First-principles data

* LiNH2O3 in P2_1/c, #14, nanosheet, thickness of 2 layers: optB88-vdW (remark: doubtful) mh* (harmonic average over directions) 3.829 m_0
* Cd3F2Br2Cl2 in Fmmm, #69: optB88-vdW CBM effective mass 0.30 m_0
* SnHfO4 in Cmmm, #65, (100) slab, film 13.6 angstroms in thickness: DFT-PBE E_vac − E_VBM 7.46 eV
* NiPdGe2 in Pmc2_1, #26: DFT-r2SCAN lattice parameter a 3.502 Å, lattice parameter b 6.071 Å, unit cell dimension c 5.535 Å, density 8.759 g/cm³, mean nearest-neighbour (NN) spacing 2.396 Å, min. internuclear distance 2.370 Å
* TaSiC2 in P6_3mc, #186, (10-10) slab, film 11.1 angstroms in thickness: DFT-PBEsol N(E) within ~0.2 eV of EF 0.212 states/eV per atom
* ordered In0.8Al0.2P0.2As0.8 in Cm, #8: PBEsol+D3 computed HOMO-LUMO gap 0.000 eV
* CrCsCl3 in C2/m, #12, (100) slab, film 6.2 angstroms in thickness: DFT-PBEsol (remark: not the ground state) highest spin moment of any atom 3.309 μB
* ordered In0.8Ga0.2P in Imm2, #44: DFT-PBEsol lattice parameter a 4.088 Å, lattice parameter b 20.47 Å, unit cell dimension c 5.786 Å, density 4.691 g/cm³, mean nearest-neighbour (NN) spacing 2.468 Å, min. internuclear distance 2.362 Å
* ScGe2SbS5 in P3m1, #156, nanosheet, 1-layer slab: DFT (LDA) (remark: doubtful) conduction band minimum below the vacuum level 5.86 eV
* ReTiGe in P31m, #157, V_Ge⁰ defect (6-fold site), 27-atom simulation cell, with respect to the elemental phases: PET-MAD-S 1.6 (machine-learned potential) formation enthalpy 2.80 eV
* Bi2AgNaO6 in R3, #146: SevenNet-l3i5 (machine-learned potential) (remark: doubtful: the cell and its end members may not have kept one structure) alloy formation enthalpy from the R-3 parent compounds AgBiO3 and NaBiO3 -3.121 meV/atom
* NaGe2N3 in Cmc2_1, #36: HSE06@PBE computed band gap 3.60 eV
* ordered Hf0.25Ti0.25Zr0.5O2 in P1, #1: DFT (LDA) (remark: doubtful) mh* (harmonic average over directions) 3.343 m_0
* W2TaSi6 in C2/m, #12: DFT (LDA) N(E) within ~0.4 eV of EF 0.229 states/eV per atom
* GeBiSbTe4 in R3m, #160, Se_Te defect (next to 3 Bi), sublattice concentration 1/16: r²SCAN+rVV10 (remark: doubtful: two programs disagree under rev-vdW-DF2) unit cell dimension c 41.71 Å
* ordered MoS1.5Te0.5 in P3m1, #156, V_Te⁰ defect, calculated in a cell of 24 atoms: r²SCAN+rVV10 average outward displacement of the defect's nearest neighbors -0.067 Å, maximum change in position of a host atom 0.089 Å
* Au in Im-3m, (110) surface, 6.9 Å film: PBE+D3(BJ) vacuum work function 5.16 eV [expt.: Au (phase not stated): work function 5.16 eV ((110) face, recommended literature value)]
* AlBN2 in Cm, #8: DFT-PBEsol mean atomic volume 8.6 Å3/atom
* GaAl2Tl3Se5Te in Cm, #8: r²SCAN+D4 alloy formation enthalpy from the Cm parent compounds Tl3Ga3Se5Te and Tl3Al3Se5Te -12.37 meV/atom
* NaCl-type SrO, Sr_i⁰ defect, calculated in a cell of 32 atoms: DFT-PBE computed largest energy gap near the Fermi level 3.318 eV, computed HOMO-LUMO gap 0.000 eV [expt.: undoped SrO (Fm-3m): band gap 5.77 eV]
* ordered Mg0.5Zn0.5O in P3m1, #156, La_Mg defect, sublattice concentration 1/9: DFT-r2SCAN computed largest energy gap near the Fermi level 2.161 eV, computed HOMO-LUMO gap 0.000 eV [expt.: Mg0.5Zn0.5O (alloy): band gap 4.5 eV (film, metastable solid solution)]
* SnZr2SrBa2O9 in Cmmm, #65: MACE-MPA-0 (machine-learned potential) E_f -3.03 eV atom⁻¹
* NbTi2N3 in I4/mmm, #139: DFT (LDA) (remark: doubtful: it includes the strain energy of another functional's geometry) E_f -1.93 eV atom⁻¹
* berlinite AlPO4: DFT-PBE mean atomic volume 13.8 Å3/atom [expt.: volume 12.86 Å³/atom (diffraction)]